Computed values

| formula | symmetry | case | method | remark | result | measured |
|---|---|---|---|---|---|---|
| rhombohedral MgPb₃Se₃Te | R3m | - | r2SCAN | - | energy of formation -0.69 eV/atom | - |
| tetragonal Ni₂AgGa intermetallic | I4/mmm | - | PET-OMat-S (machine-learned potential) | - | elastic constant C44 60.50 GPa; Poisson's ratio (Hill average) 0.376; longitudinal speed of sound in a polycrystal 4.635 km/s; transverse speed of sound in a polycrystal 2.068 km/s; elastic Debye temperature 293.8 K | - |
| tetragonal ordered In₀.₆Al₀.₄As | I4̄m2 | - | PBEsol+D3 | doubtful: it includes the strain energy of another functional's geometry | energy of formation -0.28 eV/atom | - |
| tetragonal Cu₆S₂Se | I4/mmm | - | LDA | without LO-TO splitting | top optical phonon 310 cm-1 | - |
| tetragonal lead oxide PbO₂ | I4/m | uniaxial [110] strain of -3% | HSE06 | without LO-TO splitting | top optical phonon 661 cm-1 | unstrained PbO2 (P42/mnm): highest zone-centre phonon = 653 cm⁻¹ (Raman) |
| rhombohedral MgYScHfO₆ | R3 | - | SevenNet-0 (machine-learned potential) | - | bulk modulus 143 GPa | - |
| orthorhombic SrYAl₂Ga₂ intermetallic | Imm2 | - | SevenNet-l3i5 (machine-learned potential) | - | shear modulus (Hill average) 22.21 GPa; Young's modulus (Hill average) 59.61 GPa; highest zone-centre vibration of the computed cell 278.3 cm⁻¹; energy of mixing from SrYAl4 and SrYGa4 in the F-43m structure -16.22 meV/atom; Poisson's ratio (Hill average) 0.342; longitudinal speed of sound in a polycrystal 4.415 km/s | - |
| Ba2ZrPtO6 | Fm-3m | - | r2SCAN | - | lowest optical phonon at the zone centre (negative if imaginary) 118.3 cm⁻¹; mean lattice thermal conductivity at 300 K 9.043 W/(m K); mean lattice thermal conductivity at 300 K with a single isotope of each element 9.115 W/(m K) | - |
| monoclinic Cu₂HgSiSSe₃ | Cm | - | r2SCAN | - | lowest optical phonon at the zone centre (negative if imaginary) 34.39 cm⁻¹ | - |
| tetragonal PdGeSi | I4mm | - | vdW-DF-cx | - | energy of formation -0.10 eV/atom | - |
| GeF4 | I-43m | at 2 GPa | DD-RSH-CAM | - | computed smallest direct gap 13.44 eV | - |
| rhombohedral SrCa₃Ag₆Ga₂ intermetallic | R3m | - | r2SCAN | without LO-TO splitting | top optical phonon 186 cm-1 | - |